Computed values

3R-WS2 (R3m), +1.2% shear strain between [11-20] and [1-100]; r²SCAN+D3(BJ) (remark: without LO-TO splitting); highest phonon wavenumber at q = 0 (without LO–TO splitting): 439 cm⁻¹; vs measured: unstrained WS2 (P63/mmc): highest zone-centre phonon 438.3 cm⁻¹ (powder, 300 K, infrared reflectance)
BeCdSe2 (Cm), at 0.5 GPa; GGA-PBEsol (remark: without LO-TO splitting); highest phonon wavenumber at q = 0 (without LO–TO splitting): 507 cm⁻¹
boron nitride (BN) (F-43m); non-SCC DFTB (tight binding) (remark: without LO-TO splitting); highest phonon wavenumber at q = 0 (without LO–TO splitting): 871 cm⁻¹; vs measured: highest zone-centre phonon 1055 cm⁻¹ (zinc blende, UV Raman)
SnZnTe2 (R3m), at 1 GPa; r²SCAN+rVV10 (remark: without LO-TO splitting); highest phonon wavenumber at q = 0 (without LO–TO splitting): 206 cm⁻¹
K2NaNbO8 (I-42m); GGA-PBEsol (remark: without LO-TO splitting); highest phonon wavenumber at q = 0 (without LO–TO splitting): 900 cm⁻¹
AuRu₂Y₃ (P4/mmm), uniaxially strained by +3% along [100], zero transverse strain; GGA-PBEsol (remark: without LO-TO splitting); highest phonon wavenumber at q = 0 (without LO–TO splitting): 208 cm⁻¹
KMgCuS2 (P2/c); r²SCAN (remark: without LO-TO splitting); highest phonon wavenumber at q = 0 (without LO–TO splitting): 414 cm⁻¹
rock-salt TiC (Fm-3m), +0.5% uniaxial strain along [110]; GFN1-xTB (tight binding) (remark: without LO-TO splitting); highest phonon wavenumber at q = 0 (without LO–TO splitting): 383 cm⁻¹
ordered In₀.₇₅Al₀.₂₅P₀.₂₅As₀.₇₅ (Pmm2), pressurized to 4 GPa; HSE (remark: without LO-TO splitting); highest phonon wavenumber at q = 0 (without LO–TO splitting): 417 cm⁻¹
LaO₂Rb (R-3m); GGA-PBEsol (remark: without LO-TO splitting); highest phonon wavenumber at q = 0 (without LO–TO splitting): 412 cm⁻¹
SiTe2 (Fd-3m); GGA-PBEsol (remark: without LO-TO splitting); highest phonon wavenumber at q = 0 (without LO–TO splitting): 287 cm⁻¹
BaAgSeF (P4/nmm), +3% uniaxial strain along [100]; PET-OMAD-S+D3(BJ) (machine-learned potential) (remark: without LO-TO splitting); highest phonon wavenumber at q = 0 (without LO–TO splitting): 261 cm⁻¹
B3N2As (I-4m2); GGA-PBEsol (remark: without LO-TO splitting); highest phonon wavenumber at q = 0 (without LO–TO splitting): 989 cm⁻¹
MgPb₅ (P-62m); GGA-PBEsol (remark: without LO-TO splitting); highest phonon wavenumber at q = 0 (without LO–TO splitting): 123 cm⁻¹
GaSiTi (Cmcm); HSE (remark: without LO-TO splitting); highest phonon wavenumber at q = 0 (without LO–TO splitting): 401 cm⁻¹
MgRuSc₂ (P4/mmm), lattice parameters set to MgSc₂Zr values; HSE (remark: without LO-TO splitting); highest phonon wavenumber at q = 0 (without LO–TO splitting): 282 cm⁻¹
GaPd₂Zr (Fm-3m); GGA-PBEsol (remark: without LO-TO splitting); highest phonon wavenumber at q = 0 (without LO–TO splitting): 183 cm⁻¹
HfO₄Sn (Cmmm), pressurized to 7.5 GPa; PET-MAD-S 1.6+D3(BJ) (machine-learned potential) (remark: without LO-TO splitting); highest phonon wavenumber at q = 0 (without LO–TO splitting): 826 cm⁻¹
Ti4GaGeN2 (P-6m2); GGA-PBEsol (remark: without LO-TO splitting); highest phonon wavenumber at q = 0 (without LO–TO splitting): 611 cm⁻¹
TaNb2VC4 (P3m1), on the lattice of TaNb2SiC4; r²SCAN (remark: without LO-TO splitting); highest phonon wavenumber at q = 0 (without LO–TO splitting): 670 cm⁻¹
ordered HgS₀.₂₅Te₀.₇₅ (Amm2); PET-OMAD-S (machine-learned potential) (remark: without LO-TO splitting); highest phonon wavenumber at q = 0 (without LO–TO splitting): 225 cm⁻¹
CuNi₂Ta (Pmmm), lattice parameters set to TaPt₂Cu values; HSE (remark: without LO-TO splitting); highest phonon wavenumber at q = 0 (without LO–TO splitting): 158 cm⁻¹
gadolinium niobate (GdNbO₄) (P2/c); GGA-PBEsol (remark: without LO-TO splitting); highest phonon wavenumber at q = 0 (without LO–TO splitting): 784 cm⁻¹
ordered Ge₀.₅Sn₀.₅O₂ (Pmmm); r²SCAN (remark: without LO-TO splitting); highest phonon wavenumber at q = 0 (without LO–TO splitting): 864 cm⁻¹